First-principles data

crystal & symmetry & system & functional & volume [Å³ per atom] & observed \\
\hline
Ta$_{2}$Ru & No. 139 & - & LDA & 15.8 & - \\
WSi & No. 129 & - & LDA & 13.8 & - \\
In$_{4}$Ga$_{3}$Sb$_{3}$As$_{4}$ & No. 160 & - & Hartree-Fock & 29.7 & - \\
MgP$_{4}$ (magnesium tetraphosphide) & No. 14 & - & r2SCANh & 19.6 & volume = 19.46 Å³/atom (diffraction) \\
TiTaPdAl$_{3}$ & No. 38 & - & HSE06 & 15.6 & - \\
CsScS$_{2}$ & No. 15 & - & r2SCAN+SOC & 36.1 & - \\
Lu$_{6}$N$_{3}$S$_{2}$O & No. 12 & - & r2SCAN & 15.1 & - \\
V$_{3}$CoIr$_{2}$ & No. 12 & - & HSE06 & 12.8 & - \\
Ti2VSi2 & P4/mbm & -1% uniaxial strain along [110] & HISS & 14.0 & - \\
LaCuSe$_{2}$ & No. 166 & - & optPBE-vdW & 34.2 & LaCuSe2 (P21/c): volume = 23.06 Å³/atom (diffraction) \\
Sr$_{2}$Mn$_{4}$PbGe$_{3}$ & No. 38 & - & PET-OMat-S (machine-learned potential) & 21.2 & - \\
PbZn$_{3}$S$_{4}$ & No. 215 & - & PBEsol+D3(BJ) & 21.9 & - \\
Cu$_{2}$SnS$_{3}$ (dicopper tin trisulfide) & No. 9 & - & LDA & 19.3 & volume = 20.06 Å³/atom (293 K, diffraction) \\
Ca$_{2}$Sn$_{2}$AsP & No. 99 & - & PBEsol & 25.6 & - \\
Ta$_{2}$V$_{3}$ & No. 69 & - & PBEsol & 14.9 & - \\
Sr$_{2}$PbS$_{3}$ & No. 164 & - & r2SCAN+D3(BJ) & 27.0 & - \\
Y$_{2}$NiZn & No. 38 & - & SevenNet-l3i5 (machine-learned potential) & 22.3 & - \\
V$_{2}$MoZn & No. 129 & - & r2SCAN+D3(BJ) & 14.0 & - \\
YW$_{2}$B$_{6}$ & No. 191 & - & OFR2 & 9.6 & - \\
SrCa$_{2}$LaIr & No. 123 & - & PBEsol & 35.5 & - \\
BaMg6In2 & P4/mmm & - & PBEsol & 26.2 & - \\
BaAgCuSi & No. 160 & - & PET-MAD-S 1.6 (machine-learned potential) & 23.3 & - \\
Mg$_{2}$HgZn$_{5}$Se$_{8}$ & No. 156 & +3% uniaxial strain along [11-20] & PBEsol & 24.3 & - \\
zinc-blende Si$_{0.5}$Ge$_{0.5}$ & - & -1.2% biaxial strain in the (110) plane & TPSSh & 20.6 & - \\
fluorite-type strontium dichloride & No. 225 & - & PBEsol & 27.5 & volume = 28.23 Å³/atom (diffraction) \\
Zn2SiO4-III & Pnma & -1% biaxial strain in the (010) plane & PET-OMat-S (machine-learned potential) & 12.8 & unstrained Zn2SiO4 (R-3): volume = 12.46 Å³/atom (diffraction) \\
W$_{2}$Si$_{3}$C$_{5}$ & No. 160 & - & r2SCAN & 11.3 & - \\
YCu$_{2}$Ga$_{2}$ & No. 139 & - & HSE06 & 17.2 & - \\
CsKNa$_{2}$Te$_{2}$ & No. 99 & -1.2% biaxial strain in the (110) plane & mBEEF & 37.6 & - \\
Nb5Mn & P4/mmm & - & optB88-vdW & 16.8 & - \\
Zr$_{2}$Co$_{2}$BiSb & No. 115 & 1 + 1 superlattice & PBEsol+U & 18.3 & - \\
ScVO$_{4}$ (scandium orthovanadate) & No. 13 & at 3 GPa & PET-OMAD-S (machine-learned potential) & 9.9 & ScVO4 (I41/amd) at ambient pressure: volume = 11.72 Å³/atom (diffraction) \\